- hexagonal Na3Sb (P63/mmc): PBEsol (remark: without LO-TO splitting) ω$_{max}$(Γ) 200 cm-1
- LaYS$_3$ (lanthanum yttrium sulfide) (P3m1), +1% uniaxial strain along [11-20]: MACE-MPA-0+D3(BJ) (machine-learned potential) (remark: without LO-TO splitting) ω$_{max}$(Γ) 287 cm-1
- BN (boron nitride), nanosheet: PET-OMat-S (machine-learned potential) (remark: without LO-TO splitting) ω$_{max}$(Γ) 1338 cm-1
- TiPBr (P3m1), -1% biaxial strain in the (0001) plane: PBE+D3(BJ) (remark: without LO-TO splitting) ω$_{max}$(Γ) 396 cm-1
- TiSiO$_4$ (titanium orthosilicate) (P$\bar{3}$m1): MACE-MPA-0 (machine-learned potential) (remark: without LO-TO splitting) ω$_{max}$(Γ) 1086 cm-1
- Sr$_2$TiNbO$_6$ (P4/mmm): MACE-MPA-0 (machine-learned potential) (remark: without LO-TO splitting) ω$_{max}$(Γ) 562 cm-1
- Cd$_2$Bi (P$\bar{6}$m2): MACE-MPA-0 (machine-learned potential) (remark: without LO-TO splitting) ω$_{max}$(Γ) 89 cm-1
- ordered Mg$_{0.5}$Cd$_{0.5}$S$_{0.5}$Se$_{0.5}$ (R3m), -2.4% uniaxial strain along [0001]: PET-OMat-S (machine-learned potential) (remark: without LO-TO splitting) ω$_{max}$(Γ) 332 cm-1
- chalcopyrite magnesium silicon nitride (I$\bar{4}$2d): LDA (remark: without LO-TO splitting) ω$_{max}$(Γ) 881 cm-1; vs lab value: MgSiN2 (wurtzite-derived orthorhombic, Pna21): highest zone-centre phonon 1026 cm⁻¹ (powder, Raman)
- V$_3$RuCN$_3$ (P3m1): SevenNet-l3i5 (machine-learned potential) (remark: without LO-TO splitting) ω$_{max}$(Γ) 833 cm-1
- MoTe2, sheet, -1.2% biaxial strain in its plane: PBE (remark: without LO-TO splitting) ω$_{max}$(Γ) 287 cm-1
- HfNbSi$_2$O$_8$ (P2): SevenNet-l3i5 (machine-learned potential) (remark: without LO-TO splitting) ω$_{max}$(Γ) 843 cm-1
- ThO2 (Fm-3m): PBEsol (remark: without LO-TO splitting) ω$_{max}$(Γ) 451 cm-1; vs lab value: highest zone-centre phonon 466 cm⁻¹ (by Raman spectroscopy, on a single crystal)
- rock-salt chromium nitride (Fm$\bar{3}$m): PBEsol (remark: not the ground state; without LO-TO splitting) ω$_{max}$(Γ) 286 cm-1; vs lab value: CrN (Fm-3m): highest zone-centre phonon 403 cm⁻¹ (film, 300 K, far-infrared ellipsometry)
- Zn$_3$As$_2$O$_8$ (C2/c): MACE-MPA-0 (machine-learned potential) (remark: without LO-TO splitting) ω$_{max}$(Γ) 873 cm-1
- α-gallium, -3.6% biaxial strain in the (001) plane, other dimensions held: PBEsol (remark: without LO-TO splitting) ω$_{max}$(Γ) 268 cm-1; vs lab value: unstrained Ga (Cmce): highest zone-centre phonon 246 cm⁻¹ (Raman scattering)
- TiWAs$_2$ (Imm2), +1% biaxial strain in the (010) plane, other dimensions held: PET-OMat-S (machine-learned potential) (remark: without LO-TO splitting) ω$_{max}$(Γ) 308 cm-1
- CdMnTe$_2$ (P3m1): PBE (remark: not the ground state; without LO-TO splitting) ω$_{max}$(Γ) 176 cm-1
- AsI$_3$ (arsenic triiodide) (P6$_3$), on the lattice of PI3: LDA (remark: without LO-TO splitting) ω$_{max}$(Γ) 195 cm-1; vs lab value: unstrained AsI3 (R-3): highest zone-centre phonon 216 cm⁻¹ (solid-state vibrational spectra)
- ordered CoGe$_{0.25}$Si$_{0.75}$ (R3), at 3 GPa: PBE (remark: without LO-TO splitting) ω$_{max}$(Γ) 419 cm-1
- GaAl$_2$B$_2$As$_5$ (Imm2), -3% uniaxial strain along [100]: PBEsol (remark: without LO-TO splitting) ω$_{max}$(Γ) 618 cm-1
- breithauptite (NiSb) (P63/mmc), +2% uniaxial strain along [0001], other dimensions held: LDA (remark: without LO-TO splitting) ω$_{max}$(Γ) 241 cm-1
- zinc-blende CdTe (F-43m), +1.2% uniaxial strain along [001]: PBE+D3(BJ) (remark: without LO-TO splitting) ω$_{max}$(Γ) 143 cm-1; vs lab value: unstrained CdTe (F-43m): highest zone-centre phonon 141 cm⁻¹ (Raman scattering)
- SnZn3Te4 (P4/mmm): PET-OMat-S (machine-learned potential) (remark: without LO-TO splitting) ω$_{max}$(Γ) 123 cm-1